Ti$_2$PdCu$_2$Zn$_2$ (space group #166), (10$\bar{1}$1) slab, film 3.6 angstroms in thickness by HISS -> net spin moment 0.44 μB/atom
Ta3TiRu4 (space group Im-3m) by DFT (PBEsol) -> mean density of states in a window of roughly ±0.4 eV centred on E$_F$ 1.245 states/eV per atom
ordered MnAl$_{2.5}$Ga$_{0.5}$ (space group #65) by r2SCAN meta-GGA -> E$_{form}$ -0.19 eV per atom
A15 niobium stannide by MS2 -> mean density of states in a window of roughly ±0.4 eV centred on E$_F$ 1.142 states/eV per atom
Mg4IrRhSn2 (space group P-6m2), Co substituting for Rh, 1 in 4 by HSE06 hybrid DFT -> substitution energy 2.45 eV
Mg2Pt6B (space group Fm-3m), neutral Mg-on-Pt antisite, 36-atom cell by r2SCAN meta-GGA -> average outward displacement of the defect's nearest neighbors 0.185 angstrom, greatest distance moved by any host atom 0.185 angstrom
Mg$_2$Y$_3$Ag (space group #123), neutral point defect $\mathrm{V_{Ag}}$, 24 atoms/cell by optB88-vdW -> mean density of states in a window of roughly ±0.4 eV centred on E$_F$ 1.079 states/eV per atom
KBaBi (space group #194), (11$\bar{2}$0) slab, film 12.1 angstroms in thickness by vdW-DF2 (remark: doubtful) -> work function Φ 3.18 eV
ZrNb$_2$CrC$_4$ (space group #160), (11$\bar{2}$0) slab, film 7.9 angstroms in thickness by DFT (PBEsol) -> mean density of states in a window of roughly ±0.2 eV centred on E$_F$ 0.414 states/eV per atom, largest on-site spin moment 0.000 Bohr magnetons
GaAl$_6$P$_2$As$_5$ (space group #44) by r2SCAN meta-GGA -> cell length a 3.973 angstrom, b lattice parameter 3.973 angstrom, lattice parameter c 39.31 angstrom
LaPt$_4$CuGa$_2$ (space group #166) by BEEF-vdW (remark: doubtful: it includes the strain energy of another functional's geometry) -> E$_{form}$ -0.68 eV per atom
Nb$_2$MoZn (space group #123) by r2SCAN+SOC -> mean density of states in a window of roughly ±0.4 eV centred on E$_F$ 0.533 states/eV per atom
LaFeCoB$_2$ (space group #119) by DFT (PBEsol) (remark: without LO-TO splitting) -> highest-frequency Γ mode without LO–TO splitting 634 1/cm
Ca2HfO4 (space group Pbam) by r2SCAN meta-GGA -> volume per atom 13.1 A^3/atom
hexagonal-diamond germanium (space group #194), point defect $\mathrm{Ru_{Ge}}$, substituted fraction x = 1/48 by WC (remark: doubtful: it includes the strain energy of another functional's geometry) -> substitution energy 1.52 eV
RbLiZnO$_2$ (space group #12), (110) slab, film 12.7 angstroms in thickness by HSE06 hybrid DFT -> theoretical bandgap 2.91 eV
ZrTi$_5$Co$_4$Si$_6$ (space group #38) by r2SCAN+rVV10 -> theoretical bandgap 0.00 eV
La$_5$Ag$_4$Cu (space group #123), (101) slab, film 14.5 angstroms in thickness by HSE06 hybrid DFT -> work function Φ 3.13 eV
Rb$_2$HfCl$_6$ (rubidium hexachlorohafnate), (10$\bar{1}$1)-oriented film, ~12 Å thick ({111} of the parent cubic lattice), outermost Rb replaced by K by r2SCAN meta-GGA (remark: doubtful: the cells may differ in a second way, such as a distortion that only some of them made, so their differences needn't come from the stated change) -> conduction band minimum below the vacuum level 2.79 eV
CoNi$_2$ (space group #15) by MACE-MPA-0 (machine-learned potential) -> Voigt–Reuss–Hill shear modulus 111.9 GPa, polycrystalline Young's modulus (Hill) 287.4 GPa, isotropic Poisson ratio (VRH) 0.284, isotropic aggregate V$_P$ 6.452 km s⁻¹, polycrystalline shear wave velocity 3.545 km s⁻¹, elastic-constant Debye temperature T$_D$ 529.7 K
Ag$_2$CuSbS$_4$ (space group #121), point defect $\mathrm{As_{S}}$, substituted fraction x = 1/16 by optPBE-vdW (remark: doubtful: it includes the strain energy of another functional's geometry) -> substitution energy 1.08 eV
SnS$_2$ (stannic sulfide) (space group #225) by MS1 -> mean density of states in a window of roughly ±0.4 eV centred on E$_F$ 0.800 states/eV per atom
stannite Cu2HgGeS4 (space group I-42m), Co substituting for Ge, 1 in 5 by DFT (PBEsol) -> net spin magnetic moment per cell 1 Bohr magnetons, largest on-site spin moment 0.920 Bohr magnetons
Cs$_2$Li$_2$HfSe$_4$ (space group #21), point defect $\mathrm{Rb_{Cs}}$, substituted fraction x = 1/8 by r2SCAN+D3(BJ) (remark: doubtful: it includes the strain energy of another functional's geometry) -> substitution energy 0.18 eV
MnBiO$_4$ (space group #65), (010) slab, film 13.5 angstroms in thickness by DFT (PBEsol) -> work function Φ 5.67 eV
Pb$_3$CdS$_2$Se$_2$ (space group #166), (11$\bar{2}$0) slab, film 10.4 angstroms in thickness by SCAN+rVV10 -> conduction band minimum below the vacuum level 4.18 eV
rhombohedral β-CuCNS, point defect $\mathrm{Ge_{N}}$, substituted fraction x = 1/13 by HSE06 hybrid DFT -> theoretical maximum gap around the Fermi energy 1.743 eV, net spin magnetic moment per cell 1 Bohr magnetons, largest on-site spin moment 0.165 Bohr magnetons [experiment: undoped CuCNS (beta, hexagonal (rhombohedral), R3m): band gap = 3.6 eV (powder, UV-visible absorption)]
Mg2Pd3Zn4 (space group C2/m), (010) surface, 3.9 Å film by DFT (PBEsol) -> work function Φ 3.39 eV
Co3Pt (space group I4/mmm), (100) surface, 7.2 Å film by MACE-MPA-0 (machine-learned potential) -> surface formation energy 2.30 J/m²
BeSiSb$_2$ (space group #122), (110) slab, film 6.1 angstroms in thickness by HSE06 hybrid DFT (remark: doubtful: it includes the strain energy of another functional's geometry) -> surface formation energy 0.86 J/m²
Rh$_2$NiGe (space group #225), (110) slab, film 4.2 angstroms in thickness by r2SCAN meta-GGA -> mean density of states in a window of roughly ±0.2 eV centred on E$_F$ 0.719 states/eV per atom, largest on-site spin moment 1.179 Bohr magnetons
Ba2HgO2Br2 (space group C2/m) by mBEEF -> conduction-band effective mass 0.65 mₑ